Simulation summary

NiZnAs (space group P4/nmm) by r2SCAN -> volume 14.3 Å³/atom
RuRhNiAg (space group Cmm2) by LDA (remark: doubtful: it includes the strain energy of another functional's geometry) -> energy of formation 0.40 eV/atom
Ni₅AgCu₄Sn₂ (space group Cm) by HSE06 -> volume 13.1 Å³/atom
SO₃ (space group P2₁/c), shear strain of +4.5% between the [001] and [010] directions by optB88-vdW -> hole mass (harmonic mean over directions) 3.550 m_e
Nb₂Co₃NiSi₆ (space group R3m) by r2SCAN -> density 5.905 g/cm³, mean distance to the nearest neighbour 2.312 Å, lattice constant a 3.820 Å, lattice constant c 39.38 Å, mean distance from the Nb site to its 10 nearest neighbours 2.756 Å
Cd3HgTe4 (space group Fmm2), +1.5% uniaxial strain along [110] by PBEsol (remark: doubtful: it relaxed to a cell whose proportions differ from the given one's by over 8%) -> mean electron mass 0.02 m_e
YCo₂As₂ (space group I4/mmm) by PBEsol -> density of states within about 0.2 eV of the Fermi level 0.475 states/eV per atom, spin polarisation near the Fermi level -10.54 %, largest spin moment on one atom 0.700 μB, magnetocrystalline anisotropy (positive for an easy axis) 0.080 meV/atom, magnetocrystalline anisotropy per volume (positive for an easy axis) 0.841 MJ/m³, orbital moment of the most magnetic element 0.044 μB
In₃SnBi (space group P2₁/m) by r2SCAN (remark: doubtful) -> density of states within about 0.2 eV of the Fermi level 0.287 states/eV per atom
Cd₂NiC₁₀N₄O₈H₁₄Cl₄ (space group P-1) by BEEF-vdW -> volume 13.0 Å³/atom
AuIn (space group Pnma), +3.6% axial strain along [100] at fixed cross-section by r2SCAN (remark: doubtful) -> energy relative to the unstrained cell 8.700 meV/atom
MgHF (space group P4/nmm) by PBEsol -> volume 9.5 Å³/atom
orthorhombic InVO₄ by BLYP -> volume 14.8 Å³/atom; vs experimental value: volume = 13.53 Å³/atom (diffraction)
Rh4InAl3 (space group P4/mmm), -2% biaxial strain in the (001) plane by PBEsol -> density of states within about 0.2 eV of the Fermi level 0.280 states/eV per atom, energy relative to the unstrained cell 5.744 meV/atom, mean in-plane stress, positive in tension -3.835 GPa
CTi₂ (space group P-3m1) by r2SCAN -> bulk modulus 144 GPa
Ta₂MoSi₅C₈ (space group R3m) by r2SCAN -> density 6.190 g/cm³, mean distance to the nearest neighbour 1.932 Å, lattice constant a 3.147 Å, lattice constant c 65.13 Å, mean distance from the Ta site to its 4 nearest neighbours 2.072 Å
Nb₂W₃Pt (space group Cmmm) by r2SCAN -> volume 16.4 Å³/atom